[PBE] Ti2GaAl (space group Pmmm), -2% biaxial strain in the (001) plane (remark: doubtful): longest center-to-vertex distance in the Ga coordination polyhedron = 2.866 Å
[PBE] BiNiO3 (space group R3c): N(E) within ~0.2 eV of E_F = 0.509 states/eV per atom
[MACE-MPA-0 (machine-learned potential)] thallium indium disulfide-III, (11-20) plane strained biaxially by -1%: lowest zone-center optical phonon frequency (negative if imaginary) = 30.69 cm^-1
[PBEsol] β1-ThK2F6 (remark: without LO-TO splitting): ω_max(Γ) = 442 cm^-1
[r²SCAN] bcc molybdenum: N(E) within ~0.2 eV of E_F = 0.562 states/eV per atom, average band velocity magnitude at E_F = 8.381 10⁵ m/s, modulus of rigidity (Hill average) = 127.8 GPa, E_VRH = 332.0 GPa, C11 = 497.2 GPa, C12 = 164.1 GPa; vs observed: shear modulus 116 GPa (bcc), Young's modulus 320 GPa (fiber), C11 460 GPa (bcc, single crystal, 298 K), C12 176 GPa (bcc, single crystal, 298 K)
[vdW-DF2] trigonal gallium aluminum antimonide (GaAl2Sb3) (space group P-3m1, no. 164): ΔH_f = 0.0 eV per atom
[rev-vdW-DF2] orthorhombic tin cadmium oxide (SnCdO2) (space group Imma, no. 74): computed E_g (direct) = 0.976 eV
[PBEsol] B2 AgCd: cell volume per atom = 18 Å^3/atom; vs observed: volume 18.46 Å³/atom (diffraction)
[PET-OMat-S (machine-learned potential)] orthorhombic In2B2P3As (space group Pmm2, no. 25), (100) plane strained biaxially by -0.75%: elastic strain energy = 0.676 meV/atom, mean in-plane stress σ_∥ (positive = tensile) = -0.788 GPa
[GW (G₀W₀@PBE)] cubic hafnium silicate (space group F-43m, no. 216): computed E_g = 6.9 eV; vs observed: HfSiO4 (amorphous): band gap 6.0 eV
[GLLB-SC] orthorhombic lithium orthotitanate (space group Cmcm, no. 63), +1% uniaxial deformation along [001] (remark: doubtful): hole effective mass (harmonic mean over directions) = 2.373 m_0
[r²SCAN] InGaAl2O6 (space group Cm) (remark: doubtful: it includes the strain energy of another functional's geometry): ΔH_f = -2.6 eV per atom
[vdW-DF-cx] θ-dinickel silicide (space group P63/mmc, no. 194), at 10 GPa: cell volume per atom = 10 Å^3/atom; vs observed: Ni2Si (P63/mmc) at ambient pressure: volume 10.51 Å³/atom (diffraction)
[BLYP] YMg2 (space group P6/mmm): ΔH_f = -0.1 eV per atom; vs observed: YMg2 (P63/mmc): formation enthalpy -42.61 kJ/mol, or -0.1472 eV/atom (calorimetry)
[PBEsol] Ga4TeSe3 (space group P3m1), -0.5% uniaxial strain along [0001]: hole effective mass (harmonic mean over directions) = 0.111 m_0
[GFN1-xTB (tight binding)] cubic ordered Sn0.125Si0.375Ge0.5 (space group P-43m, no. 215), (001) plane strained biaxially by -1%: elastic strain energy = 1.582 meV/atom, mean in-plane stress σ_∥ (positive = tensile) = -1.070 GPa
[rVV10] rhombohedral GeScSbS4 (space group R3m, no. 160): hole effective mass (harmonic mean over directions) = 0.451 m_0
[rSCAN] cubic perovskite SrCoO3 (space group Pm-3m), -3% biaxial strain in the (001) plane: net spin moment = 0.5 μB per atom; vs observed: SrCoO3 (Pm-3m): net moment 0.5 μB/atom (on a bulk sample)
[PET-OMat-S (machine-learned potential)] hexagonal Y-Ni-Al compound YNi2Al3 (space group P6/mmm, no. 191), -4.5% (11-20) biaxial strain, out-of-plane dimension fixed: elastic strain energy = 61.88 meV/atom, mean in-plane stress σ_∥ (positive = tensile) = -15.42 GPa
[PBEsol] WIr3 (space group Pm-3m): lowest zone-center optical phonon frequency (negative if imaginary) = 112.2 cm^-1
[CHGNet 0.3.0 (machine-learned potential)] monoclinic MoLiP2O8 (space group P21/c, no. 14), -3% uniaxial deformation along [100]: cell volume per atom = 12 Å^3/atom
[PBEsol] monoclinic Cu-Al compound Cu3Al2 (space group C2/m, no. 12), (001) plane strained biaxially by +1.5%: computed E_g = 0.0 eV; vs observed: unstrained Cu3Al2 (δ): band gap 0 eV (metallic, no gap)
[PET-OMat-S+D3(BJ) (machine-learned potential)] trigonal ordered In0.25Ga0.75Se0.75S0.25 (space group P3m1, no. 156), (0001) plane strained biaxially by +1%: cell volume per atom = 25 Å^3/atom
[HSE06@PBE] trigonal lead magnesium selenide (PbMgSe2) (space group P3m1, no. 156), at 2 GPa: computed E_g (direct) = 1.972 eV